Computed values

With HSE06@PBE, we obtain for CaSrNF (space group R3m) (+1% biaxial strain in the (0001) plane) a computed minimum direct band gap of 2.943 eV.
Calculations on BaAlBO3F2 (space group P-62c) (-1.5% biaxial strain in the (0001) plane) with PET-OMAD-S (machine-learned potential) yield an E_strain of 3.398 meV per atom and a direction-averaged in-plane stress σ_ip (positive for tension) of -3.127 GPa.
Calculations on Cd₂VAsO₇ (space group C2/m) (applied [100]–[010] shear of +5.4%) with LDA yield a mean nearest-neighbour distance of 1.780 angstrom, a shortest Cd nearest-neighbour distance of 2.160 angstrom and a longest Cd–neighbour distance in the first coordination sphere of 2.365 angstrom.
With GGA-PBE, we obtain for SiGe (space group Pmma) a longest Si–neighbour distance in the first coordination sphere of 2.424 angstrom.
With GGA-PBE, we obtain for LaGdO₃ (space group P3m1) a largest atomic spin magnetic moment of 6.774 μB.
With PET-OMat-S (machine-learned potential), we obtain for PdCo₂Si₆ (space group P3̄m1) a cell volume per atom of 14 Å^3/atom.
With GFN1-xTB (tight binding), we obtain for WMoS₂Se₂ (space group P6̄m2) an elastic stiffness c13 of 11.92 GPa, an elastic stiffness c33 of 78.15 GPa and an elastic stiffness c44 of 9.30 GPa.
Calculations on ScGaN₂ (space group R3̄m) with r2SCAN0 yield a computed minimum direct band gap of 5.354 eV.
With HSE06@PBE, we obtain for ZnS (space group P63mc) (started as P63mc) a computed E_g of 3.4 eV. Experimentally, ZnS (phase not stated) has a band gap of 3.66 eV (direct, bulk).
With HSE06+D3(BJ)-ATM, we obtain for InGaO₃ (space group C2/m) a computed E_g of 3.2 eV. When it is measured, the band gap is 3.3 eV (β-Ga2O3 type, approximate).
With r²SCAN, we obtain for CdPbTe₂ (space group P4/mmm) (under 4 GPa pressure) an electronic density of states near the Fermi level (within about 0.2 eV) of 0.166 states/eV per atom and an avg. Fermi velocity v_F of 5.726 10⁵ m/s.
Calculations on B1 NaF (under 4 GPa pressure) with r²SCAN yield a cell volume per atom of 11 Å^3/atom. Measurements on NaF (Fm-3m) at ambient pressure find a volume of 12.44 Å³/atom (303 K, diffraction).